r2SCAN+U run on NpBi6O12 (R-3, No. 148) finished: formation energy = -1.73 eV per atom
r2SCAN+U run on Ti2Ni2SrO7 (Fmm2, No. 42) finished: electron mass (along a) = 2.0 m_e, electron mass (along c) = 2.1 m_e, electron mass (along b) = 23 m_e
r2SCAN run on Cs2(UO2)2(SO4)3 (P-421m) finished: hole mass (in the ab plane) = 14 m_e
r2SCAN run on O3-CrKS2 finished: mean field temperature = 223 K, Curie Weiss temperature = 221 K; vs experiment: Curie-Weiss temperature 112 K